DFT results

| compound | symmetry | case | theory | remark | result | experiment |
|---|---|---|---|---|---|---|
| hexagonal N1 Sc1 Zr1 | P-6m2 | - | PET-OMAD-S (machine-learned potential) | - | shear modulus (Hill average) 61.42 GPa; Young's modulus (Hill average) 156.9 GPa; elastic constant C11 263.9 GPa; elastic constant C12 82.20 GPa; elastic constant C13 43.32 GPa; elastic constant C33 207.6 GPa | - |
| monoclinic Cd1 Hg1 Mg1 Mn1 O4 | Cm | on the lattice of MgCdHgZnO4 | DFT-HSE06 | - | calculated band gap 0.00 eV | - |
| rhombohedral Na2 Ni1 O2 | R-3m | - | r2SCAN+rVV10 | - | net magnetic moment 0.31 μB per atom | - |
| tetragonal Ag3 Cu1 Zn4 | P4/mmm | - | DFT-r2SCAN | - | density of states within about 0.2 eV of the Fermi level 0.227 states/eV per atom | - |
| rhombohedral As1 Rb1 Te2 | R3m | - | TPSS | - | mean electron effective mass 0.12 electron masses | - |
| Ti4CuAg | Cmmm | - | DFT-PBEsol | - | calculated band gap 0.00 eV | - |
| tetragonal Hf1 Si1 Ta1 | P4/nmm | - | rev-vdW-DF2 | - | calculated band gap 0.00 eV | - |
| monoclinic Al1 O4 W1 | C2/m | - | DFT-HSE06 | - | volume 9.8 Å³ per atom | volume 9.78 Å³/atom (diffraction) |
| Zn2TiO4 | Fd-3m | - | DFT-r2SCAN | - | density 5.369 g/cm³; mean distance to the nearest neighbour 1.915 Å; lattice constant a 8.436 Å; mean distance from the Ti site to its 4 nearest neighbours 1.840 Å | density 5.12 g/cm³ (spinel), a = 8.462 Å (cubic) |
| rhombohedral Bi1 Cd2 O6 Sc1 | R3 | - | DFT-r2SCAN | - | formation energy -1.82 eV per atom | - |
| TiLiB | Cmcm | - | PET-OMAD-S (machine-learned potential) | - | volume 12.6 Å³ per atom | - |
| trigonal Al2 Ge2 Y1 | P-3m1 | - | rev-vdW-DF2 | without LO-TO splitting | highest zone-center phonon frequency 279 cm⁻¹ | - |
| orthorhombic CuC2N3 (copper(I) dicyanamide) | Cmcm | -1% biaxial strain in the (001) plane | HSE06+D3 | doubtful: two programs disagree under rVV10 | lattice constant c 15.67 Å | CuC2N3 (Cmcm): a = 3.563, b = 6.111, c = 15.259 Å (293 K, powder X-ray diffraction, on the paper's own axes) |
| tetragonal Au2 Ca1 Mg1 | P4/mmm | +1.2% shear strain between [100] and [001] | DFT-PBEsol | - | calculated band gap 0.00 eV | - |
| tetragonal Cu1 Ir1 Mg4 | I422 | - | MS-B86bl | - | volume 18.3 Å³ per atom | - |
| tetragonal ordered ZnS0.5Se0.5 | P-4m2 | at 3 GPa | TM | - | volume 20.0 Å³ per atom | - |
| monoclinic Bi1 Ca1 Te3 | C2/m | - | DFT-r2SCAN | - | formation energy -0.72 eV per atom | - |
| rhombohedral Ba1 F6 Ru1 | R-3m | - | optPBE-vdW | without LO-TO splitting | highest zone-center phonon frequency 581 cm⁻¹ | - |
| orthorhombic Rh2 Sc1 Si2 | Fmmm | - | DFT-HSE06 | - | volume 15.2 Å³ per atom | - |
| tetragonal Lu1 Mg2 Y3 | P4/mmm | - | MACE-MPA-0 (machine-learned potential) | - | bulk modulus 36 GPa | - |
| W2B | I4/mcm | +1.5% uniaxial strain along [100] | r2SCAN+SOC | - | calculated band gap 0.00 eV | unstrained W2B (I4/mcm): band gap 0 eV (a metal, no gap) |
| PbLaO2F | P21/m | - | DFT-HSE06 | - | formation energy -2.78 eV per atom | - |
| chalcostibite-type copper antimony diselenide | - | - | PET-OMAD-S (machine-learned potential) | - | formation energy -0.20 eV per atom | formation enthalpy -0.255 eV/atom (298 K, EMF) |
| Li3ReO4 | I-42m | - | DFT-r2SCAN | - | calculated smallest direct gap 1.039 eV | - |
| tetragonal GaP (gallium phosphide) | I4/m | at 1 GPa | DFT-r2SCAN | - | volume 18.2 Å³ per atom | GaP (F-43m) at ambient pressure: volume 20.24 Å³/atom (diffraction) |
| monoclinic arsenic triselenide | - | - | DFT (LDA) | doubtful: it relaxed to a cell whose proportions differ from the given one's by over 8% | volume 23.0 Å³ per atom | volume 25.93 Å³/atom (diffraction) |
| rhombohedral Cd1 Co3 O4 | R-3m | - | PET-OMat-S (machine-learned potential) | not the ground state | bulk modulus 149 GPa | - |
| trigonal Hg2 Mg1 S3 | P3m1 | - | DFT-PBEsol | without LO-TO splitting | highest zone-center phonon frequency 353 cm⁻¹ | - |
| FeCoNiPt | Pmmm | - | DFT-PBEsol | - | density of states within about 0.4 eV of the Fermi level 0.855 states/eV per atom; spin polarisation near the Fermi level -34.02 %; highest zone-centre vibration of the computed cell 285.7 cm⁻¹; largest spin moment on one atom 2.894 μB; energy of mixing from FeCoNi2 and FeCoPt2 in the P4/mmm structure -20.36 meV/atom | - |
| hexagonal Sc2 Se1 | P63/mmc | - | DFT-r2SCAN | - | density of states within about 0.2 eV of the Fermi level 1.732 states/eV per atom; Drude plasma energy (mean over directions) 3.009 eV; Drude plasma energy (in the basal plane) 2.744 eV; Drude plasma energy (along c) 3.478 eV; resistivity times mean free path, ρλ (mean over directions) 11.42 10⁻¹⁶ Ω m²; resistivity times mean free path, ρλ (in the basal plane) 14.62 10⁻¹⁶ Ω m² | - |
| tetragonal Nb1 Ru1 Si1 | P4/nmm | - | DFT-r2SCAN | - | volume 15.2 Å³ per atom | - |
| trigonal La1 S3 Sc2 | P-3m1 | - | PET-OMat-S (machine-learned potential) | - | volume 20.1 Å³ per atom | - |